DFT results

SrLaGaO4 (I4mm), -1.5% biaxial strain in the (110) plane
functional: GGA-PBEsol
m_e*: 0.63 m_0

HfTi2VSi4 (Pmm2), at 4 GPa
functional: r2SCAN meta-GGA
cell volume per atom: 14.7 A^3/atom

cubic lanthanum oxide
functional: r2SCAN meta-GGA
minimum optical phonon frequency ω_min at the Γ point (imaginary modes negative): 75.56 cm^-1
mean electronic dielectric constant ε_∞: 3.991
polarization-averaged long-wavelength refractive index: 1.998
Δn (n_e − n_o): 0.000
measured: La2O3 (P-3m1): electronic permittivity = 4 (from refractive index squared), refractive index = 1.89 (at 2000 nm)

cubic TiCoF₆ (Fm-3m)
functional: SCAN
remark: not the ground state
largest local magnetic moment (spin contribution): 2.786 μB

orthorhombic Zr₃S₄ (Cmmm), +1.5% biaxial strain in the (100) plane
functional: GGA-PBE
remark: doubtful
ΔE vs. the undeformed cell: 4.012 meV/atom

rhombohedral AlGa₂ScO₆ (R3)
functional: GGA-PBEsol
theoretical lowest direct bandgap: 3.755 eV

orthorhombic Sn₈AuCo (C222), -3% uniaxial strain along [100]
functional: r2SCAN meta-GGA
electronic density of states near the Fermi level (within about 0.2 eV): 0.372 states/eV per atom

trigonal Zn₃SnO₄ (P3m1), at 8 GPa
functional: DFT-LDA
theoretical energy band gap: 0.00 eV

hexagonal indium nitride (InN) (P-6m2), started as P-6m2
functional: GFN1-xTB (tight binding)
remark: doubtful: it relaxed to a cell whose proportions differ from the given one's by over 8%
cell volume per atom: 16.8 A^3/atom
measured: InN (P63mc): volume = 15.39 Å³/atom (diffraction)

cubic PbTiO3 (Pm-3m)
functional: GW (G0W0@PBE)
theoretical energy band gap: 2.83 eV

orthorhombic AlB₃As₄ (Imm2)
functional: rev-vdW-DF2
electronic density of states near the Fermi level (within about 0.4 eV): 0.163 states/eV per atom

ScTlS2 (P63/mmc), +2% biaxial strain in the (10-10) plane
functional: r2SCAN meta-GGA
low-frequency dielectric constant: 36.4

orthorhombic ordered Mg₀.₃₇₅Zn₀.₆₂₅O (Amm2)
functional: GGA-PBE
density: 4.257 g/cm³
mean nearest-neighbour distance: 1.969 Å
unit-cell edge length a: 6.588 Å
b-axis length: 7.910 Å
unit-cell edge length c: 7.903 Å

Ba2TiPbO6 (P4/mmm)
functional: PW91
m_h* (harmonic average over directions): 1.284 m_0

monoclinic MnCoBaF₇ (C2)
functional: PBE+U
magnetization M: 0.00 μ_B/atom

trigonal WTaN₂ (P3m1), -0.8% biaxial strain in the (0001) plane
functional: PET-OMAD-S (machine-learned potential)
cell volume per atom: 12.1 A^3/atom

rhombohedral ordered Zn₀.₅Cd₀.₅CO₃ (R-3)
functional: MACE-MPA-0 (machine-learned potential)
enthalpy of formation: -1.55 eV per atom

Bi4S3Se3, sheet
functional: HSE06 hybrid DFT
theoretical lowest direct bandgap: 1.788 eV

LaNi3Si2 (Imma)
functional: GGA-PBE
unit-cell edge length a: 6.663 Å
b-axis length: 9.681 Å
unit-cell edge length c: 5.522 Å

hexagonal ordered TiSi₀.₅Ge₀.₅ (P-6m2), -0.8% biaxial strain in the (0001) plane
functional: optB88-vdW
remark: without LO-TO splitting
ω_max(Γ): 387 cm^-1

HfTi2VO8 (Pmmm), +2% uniaxial strain along [001]
functional: r2SCAN meta-GGA
largest local magnetic moment (spin contribution): 1.025 μB

trigonal Mo₇NbN₈ (P3m1)
functional: MACE-MPA-0 (machine-learned potential)
C44: 170.6 GPa
Hill-averaged Poisson ratio: 0.319
longitudinal wave velocity of the polycrystalline aggregate: 7.943 km s⁻¹
S-wave velocity of the polycrystalline material: 4.096 km s⁻¹
Debye temperature from elastic constants: 631.4 K

Cs2TlGaF6 (Fm-3m)
functional: PBE+D3(BJ)
B_0: 37 GPa

rhombohedral CdCs₂SeSO₆ (R3m)
functional: r2SCAN meta-GGA
theoretical energy band gap: 3.82 eV

Ga3AlP4 (P-4m2)
functional: r2SCAN meta-GGA
theoretical energy band gap: 1.88 eV

CuPt-ordered InP₀.₅As₀.₅
functional: PBE+D3
cell volume per atom: 27.6 A^3/atom

hexagonal Pt₉Mo (P-6m2), on the lattice of MoRu9
functional: r2SCAN meta-GGA
electronic density of states near the Fermi level (within about 0.2 eV): 1.340 states/eV per atom

trigonal ordered Ga₀.₅Al₀.₅As (P3m1), at 0.5 GPa
functional: PBE+D3(BJ)
theoretical energy band gap: 1.02 eV

tetragonal ordered YAl₀.₅In₀.₅N₂ (I-4m2)
functional: GGA-PBE
minimum optical phonon frequency ω_min at the Γ point (imaginary modes negative): -283.5 cm^-1
mean electronic dielectric constant ε_∞: 8.472
polarization-averaged long-wavelength refractive index: 2.911

MgZnO2 (P-4m2), +1% biaxial strain in the (001) plane
functional: GGA-PBE
cell volume per atom: 12.3 A^3/atom

tetragonal ordered Ge₀.₇₅Si₀.₂₅ (P-4m2)
functional: MACE-MPA-0 (machine-learned potential)
C44: 54.44 GPa
Hill-averaged Poisson ratio: 0.261
Vickers hardness (empirical model): 6.568 GPa
longitudinal wave velocity of the polycrystalline aggregate: 5.434 km s⁻¹
S-wave velocity of the polycrystalline material: 3.092 km s⁻¹
Debye temperature from elastic constants: 362.8 K

Heusler InNi₂Ti
functional: DFT-LDA
electronic density of states near the Fermi level (within about 0.2 eV): 0.841 states/eV per atom
mean Fermi speed: 2.873 10⁵ m/s